Within RPBE, CaF2-type Al2Pt is found to have a ΔEf of -0.85 eV per atom. As measured, it has a formation enthalpy of -252 kJ/mol (quoted from the de Boer and Pretorius compilations).
Within SCAN, InO7VY2 (Cm) (remark: doubtful: it includes the strain energy of another functional's geometry) is found to have a ΔEf of -3.04 eV per atom.
AlO4Ta (I4_1md) was studied in DFT (PBE), where its ΔEf equals -2.90 eV per atom.
Within r2SCAN meta-GGA, stishovite (O2Si) (P4_2/mnm) (remark: doubtful: it includes the strain energy of another functional's geometry) is found to have a ΔEf of -2.80 eV per atom. Experiment gives it a formation enthalpy of -874.4 kJ/mol (stishovite, 298 K).
Within DFT (PBEsol), a sheet of WTe2 is found to have a ΔEf of -0.10 eV per atom.
ordered ZrS1.5Se0.5 (P3m1) was studied in PBE+D3(BJ), where its ΔEf equals -1.59 eV per atom.
Within MACE-MPA-0 (machine-learned potential), GaNbTe4 (P2/m) (remark: doubtful: it includes the strain energy of another functional's geometry) is found to have a ΔEf of -0.24 eV per atom.
Within r2SCAN meta-GGA, HfZrTi2O8 (I-4m2) is found to have a ΔEf of -3.45 eV per atom.